Simulation summary

Within r2SCAN, LiAgCdGeSe3Te (space group P1) is found to have a cell volume per atom of 27 Å³/atom.

Within LDA, orthorhombic ZnMgCd6S6Se2 (space group No. 42) is found to have a cell volume per atom of 24 Å³/atom.

Within HSE06, chalcopyrite AlAgS2 is found to have a cell volume per atom of 21 Å³/atom. Measurements on it find a volume of 20.80 Å³/atom (diffraction).

Within r2SCAN, a neutral vacancy on the Al sublattice (8-fold site) in tetragonal Ru-Cu-Al compound Ru2CuAl3 (space group No. 129) (24 atoms per supercell) is found to have a N(E) within ~0.4 eV of EF of 0.360 states/eV per atom.

Within AM05, a neutral native Hf interstitial in orthorhombic Hf3Pd4Bi2Sb2 (hafnium palladium bismuth antimonide) (space group No. 42) (33-atom simulation cell, with respect to the elemental phases) (remark: doubtful: it includes the strain energy of another functional's geometry) is found to have a formation energy of 0.5 eV.

Within r2SCAN+rVV10, Mg substituting for Na (site 1 of 2) in Na2TlSbI6 (space group R3) (1 in 8) is found to have a total spin moment per cell of 1 μ_B and a maximum atom-resolved spin moment of 0.165 μ_B.

Within r2SCAN, As substituting for Be in BeO (space group P42/mnm) (1 in 16) is found to have a calculated HOMO-LUMO gap of 1.423 eV.

Within vdW-DF-C09, a neutral vacancy on the Mn sublattice in a sheet of Mg2MnI6 (magnesium manganese iodide) (36 atoms per supercell) is found to have a total spin moment per cell of 13 μ_B and a maximum atom-resolved spin moment of 4.216 μ_B.